First-principles data

Q: What does HSE06 hybrid DFT give for Mn2TeO6 (P21212)?
A: The band gap by HSE06 is 1.73 eV.

Q: What does HSE06 hybrid DFT give for CsOsTeO6 (P4122)?
A: The band gap by HSE06 is 1.85 eV.

Task: estimate the HSE06 hybrid DFT result for CsVO2 (I-42d).
Answer: band gap by HSE06 1.58 eV

Q: What does HSE06 hybrid DFT give for CrVTeBr3 (Pmc21)?
A: The band gap by HSE06 is 0.84 eV.

Task: estimate the HSE06 hybrid DFT result for PdPtF6 (R-3).
Answer: band gap by HSE06 3.16 eV

Q: What does HSE06 hybrid DFT give for MnFeO(PO4) (C2/c)?
A: The band gap by HSE06 is 1.11 eV.

Task: estimate the HSE06 hybrid DFT result for LiCa4MnRu2O12 (P21/c).
Answer: band gap by HSE06 0.00 eV

Q: What does HSE06 hybrid DFT give for VRhAs (Pnma)?
A: The band gap by HSE06 is 0.25 eV.

Q: What does HSE06 hybrid DFT give for FeScRu2O8 (P2/c)?
A: The band gap by HSE06 is 2.24 eV.

Task: estimate the HSE06 hybrid DFT result for LiFeTiO4 (Cm).
Answer: band gap by HSE06 2.83 eV

Q: What does HSE06 hybrid DFT give for Ba3Fe2O7 (Cmce)?
A: The band gap by HSE06 is 1.18 eV.

Task: estimate the HSE06 hybrid DFT result for Mn3Cl2 (P-3m1).
Answer: band gap by HSE06 0.00 eV

Task: estimate the HSE06 hybrid DFT result for MgFe2TeCl4 (C2).
Answer: band gap by HSE06 1.12 eV

Task: estimate the HSE06 hybrid DFT result for PdCrCl6 (C2).
Answer: band gap by HSE06 1.67 eV

Q: What does HSE06 hybrid DFT give for Eu2SiO4 (C2/m)?
A: The band gap by HSE06 is 2.16 eV.
In experiments on Eu2SiO4 (P21/c), the band gap is 2.5 eV (295 K, optical absorption edge).

Task: estimate the HSE06 hybrid DFT result for EuSO4 (I41/a).
Answer: band gap by HSE06 4.31 eV